Computed values

When Ga$_{6}$Sr$_{5}$O$_{14}$ (Cmc2$_{1}$, orthorhombic) is calculated with r2SCAN, the magnetization M is 0.00 μB per atom.
We ran r2SCAN on Li2Mo3Se4 (P1) and found that its crystallographic density D$_{x}$ is 6.07 g/cm3, its energy above the convex hull of competing phases is -6 meV atom⁻¹ and its cohesion energy is 4.25 eV atom⁻¹.
When Ti3CuO (Cmcm) is calculated with r2SCAN, the crystallographic density D$_{x}$ is 5.71 g/cm3, the energy above the convex hull of competing phases is 27 meV atom⁻¹, the cohesion energy is 5.41 eV atom⁻¹ and the total density of states (TDOS) at E$_{F}$ is 0.74 per eV per atom.
We ran r2SCAN on the CdMg$_{2}$As$_{2}$(10-10) surface (P6$_{3}$mc, hexagonal) and found that its ionization potential (IP) is 4.45 eV.
When ThRu3 (Cmcm) is calculated with PBEsol, the magnetization M is 0.00 μB per atom.
We ran r2SCAN+rVV10 on Ba7Ta6O21 (P63/mmc) and found that its rigidity modulus is 69 GPa and its Young's modulus E is 176 GPa.
We ran r2SCAN+rVV10 on InYS$_{2}$ (C2/m, monoclinic) and found that its crystallographic density D$_{x}$ is 4.25 g/cm3, its energy above the convex hull of competing phases is 65 meV atom⁻¹ and its cohesion energy is 4.91 eV atom⁻¹.
When the Ga$_{5}$CoTi(102) surface (P4/mmm, tetragonal) (no spin) is calculated with r2SCAN+rVV10, the electron work function is 4.46 eV.
We ran r2SCAN on Tl$_{2}$SiO$_{5}$ (Pnnm, orthorhombic) and found that its K$_{0}$ is 87 GPa.
When thortveitite-type indium disilicate is calculated with r2SCAN+rVV10, the crystallographic density D$_{x}$ is 5.05 g/cm3, the energy above the convex hull of competing phases is -27 meV atom⁻¹ and the cohesion energy is 5.73 eV atom⁻¹. When In2Si2O7 (C2/m) is measured, the density is 5112 kg/m³.
When neutral Vac$_{La}$ in Sn$_{4}$Ag$_{4}$La$_{3}$ (Immm, orthorhombic) (La-rich) is calculated with r2SCAN, the E$_{f}$ is 3.99 eV.
We ran r2SCAN on La2Tm3Ru2 (P-1) and found that its volume per atom is 26.6 A^3/atom.
When NbCoGe (Pnma) is calculated with r2SCAN, the crystallographic density D$_{x}$ is 8.88 g/cm3, the cohesion energy is 5.41 eV atom⁻¹ and the total density of states (TDOS) at E$_{F}$ is 0.322 per eV per atom.
When GdIn17As6Se36 (P1) is calculated with r2SCAN+rVV10, the crystallographic density D$_{x}$ is 5.45 g/cm3, the energy above the convex hull of competing phases is 42 meV atom⁻¹ and the cohesion energy is 3.31 eV atom⁻¹.
When Zr$_{3}$ScN$_{4}$ (Pm-3m, cubic) is calculated with r2SCAN, for its lowest face, the surface energy is 1.54 J/m^2 and the WF is 1.99 eV.
When La3Mg3HfTaO12 (P1) is calculated with HSE06, the calculated bandgap is 5.75 eV.
When Ca2NiSi3 (Fddd) (pair: Ni Si) is calculated with PET-OMATPES, in a cluster expansion on structures that the potential relaxed and DFT didn't, the cluster-expansion ordering energy based on a machine-learned interatomic potential is 100 meV atom⁻¹.
We ran HSE06+D3 on GaSn3I3Br2Cl4 (P-3) and found that its heat of formation is -0.85 eV atom⁻¹.
We ran r2SCAN on the zirconium diselenide(0001) surface (P-3m1, trigonal) and found that its ionization potential (IP) is 6.00 eV. As measured, ZrSe2 (P-3m1) has an ionisation energy of 6.12 eV (single crystal, (001) face, photoemission).
When BiAs$_{3}$O$_{6}$ (R-3m, rhombohedral) is calculated with HSE06, the magnetization M is 0.00 μB per atom.
We ran r2SCAN on LiTlMgGeSe4 (I-4) and found that its crystallographic density D$_{x}$ is 4.94 g/cm3, its energy above the convex hull of competing phases is 22 meV atom⁻¹ and its cohesion energy is 3.28 eV atom⁻¹.
When the nickel selenate(112) surface (Cmcm, orthorhombic) is calculated with HSE06, as a correction to r2SCAN+U+rVV10, the HSE06 depth of the valence band maximum below the vacuum level is 9.20 eV and the hybrid-functional (HSE06) electron affinity at the most stable facet is 4.73 eV.
When Hf$_{2}$Sr$_{5}$N$_{6}$ (C2/m, monoclinic) is calculated with r2SCAN, the magnetization M is 0.00 μB per atom.
We ran r2SCAN on the AlCo$_{4}$Mn$_{3}$(314) surface (I4/mmm, tetragonal) and found that its electron work function is 4.26 eV.